According to PBE, CrHfN2 (space group #44) (remark: doubtful) has an electronic density of states near the Fermi level (within about 0.2 eV) of 0.277 states/eV per atom and a spin polarization P close to the Fermi level of -49.68 %. According to PBE+D3, Ga2S2Te (space group #139) has an electronic density of states near the Fermi level (within about 0.2 eV) of 0.650 states/eV per atom. At the r2SCAN level, TaOTe (space group #65) shows an electronic density of states near the Fermi level (within about 0.2 eV) of 0.546 states/eV per atom. At the PBE level, cubic perovskite NbSrO3 shows an electronic density of states near the Fermi level (within about 0.2 eV) of 0.250 states/eV per atom. According to PBE, Cd2Au3Pd2Si3 (space group #10) (at the lattice parameters of Pd2Au3In2Si3) (remark: doubtful) has an electronic density of states near the Fermi level (within about 0.2 eV) of 0.366 states/eV per atom. At the LAK level, Zr6NiTe2 (space group P-62m) (+3.6% biaxial strain in the (0001) plane) shows an electronic density of states near the Fermi level (within about 0.2 eV) of 0.635 states/eV per atom. At the PBE level, a 2D slab of VSnS4 shows an electronic density of states near the Fermi level (within about 0.2 eV) of 0.423 states/eV per atom, a spin polarization P close to the Fermi level of 61.54 % and a maximum local spin moment of 0.747 μB. According to PBE+D3(BJ), TaHf2S5Se (space group #156) (under uniaxial strain of +3% in the [1-100] direction, other dimensions fixed) has an electronic density of states near the Fermi level (within about 0.2 eV) of 0.297 states/eV per atom, an energy relative to the unstrained structure of 7.987 meV/atom and a stress along the uniaxial loading direction (positive for tension) of 4.108 GPa. At the PBEsol level, ordered HgSe0.5Te0.5 (space group #12) shows an electronic density of states near the Fermi level (within about 0.2 eV) of 0.419 states/eV per atom. According to PBEsol, MoW2Nb (space group #6) ([100] axis strained uniaxially by +1.5%) has an electronic density of states near the Fermi level (within about 0.2 eV) of 0.421 states/eV per atom and an average Fermi velocity of 7.489 10⁵ m/s. At the LDA level, NbN (space group Fm-3m) shows an electronic density of states near the Fermi level (within about 0.2 eV) of 0.449 states/eV per atom, an average Fermi velocity of 8.740 10⁵ m/s and a total energy with respect to the WC structure type of 192.7 meV/atom. According to PBEsol, AgNi (space group #166) (remark: doubtful) has an electronic density of states near the Fermi level (within about 0.2 eV) of 1.074 states/eV per atom and a spin polarization P close to the Fermi level of -53.30 %. According to LDA (VWN), ReWS4 (space group #187) has an electronic density of states near the Fermi level (within about 0.2 eV) of 0.565 states/eV per atom. At the PBE level, ZrZnH6 (space group #166) shows an electronic density of states near the Fermi level (within about 0.2 eV) of 0.058 states/eV per atom. Measurements on unstrained Co0.75Mn0.25 (alloy, Fm-3m) find an ordered moment of 0.6 μB (for Co, average moment). According to PBE, Co3Mn (space group #123) ((001) in-plane biaxial strain of -1%) has an electronic density of states near the Fermi level (within about 0.2 eV) of 0.991 states/eV per atom, an average Fermi velocity of 2.351 10⁵ m/s, a spin polarization P close to the Fermi level of -46.04 %, a maximum local spin moment of 3.160 μB, an energy relative to the unstrained structure of 1.243 meV/atom and a mean biaxial stress (tension positive) of -1.781 GPa. At the PBE level, VHf4C5 (space group #166) (at the lattice parameters of Ta4VC5) shows an electronic density of states near the Fermi level (within about 0.2 eV) of 0.272 states/eV per atom. At the PBE level, PtIr3GeSi3 (space group Pm) (+2.4% uniaxial strain along [010], other dimensions held) shows an electronic density of states near the Fermi level (within about 0.2 eV) of 0.306 states/eV per atom. According to PBE, CuGaO2 (space group P3m1) has an electronic density of states near the Fermi level (within about 0.2 eV) of 0.417 states/eV per atom, an average Fermi velocity of 1.412 10⁵ m/s, a spin polarization P close to the Fermi level of -24.74 % and a maximum local spin moment of 0.132 μB. According to PBE, Al2Sc (space group #227) (at the lattice parameters of YAl2) has an electronic density of states near the Fermi level (within about 0.2 eV) of 0.646 states/eV per atom, a Voigt–Reuss–Hill shear modulus of 47.07 GPa, an E_VRH of 109.4 GPa, a C11 of 125.7 GPa, a C12 of 18.01 GPa and a C44 of 43.04 GPa. According to LDA, AlCuPt (space group #69) (remark: doubtful) has an electronic density of states near the Fermi level (within about 0.2 eV) of 0.290 states/eV per atom. At the PBE level, GeBiInTe4 (space group #119) (remark: doubtful) shows an electronic density of states near the Fermi level (within about 0.2 eV) of 0.295 states/eV per atom. According to r2SCAN, TaBiSe4 (space group #187) (under biaxial strain of +3% in the (0001) plane, other dimensions fixed) has an electronic density of states near the Fermi level (within about 0.2 eV) of 0.778 states/eV per atom. At the r2SCAN level, Cu2PdSn (space group P21/m) (+0.5% biaxial strain in the (001) plane) shows an electronic density of states near the Fermi level (within about 0.2 eV) of 0.338 states/eV per atom, an energy relative to the unstrained structure of 0.344 meV/atom and a mean biaxial stress (tension positive) of 0.820 GPa. At the PBE level, Pb3Hg2Te5 (space group C2/m) (-2.4% biaxial strain in the (100) plane) shows an electronic density of states near the Fermi level (within about 0.2 eV) of 0.280 states/eV per atom.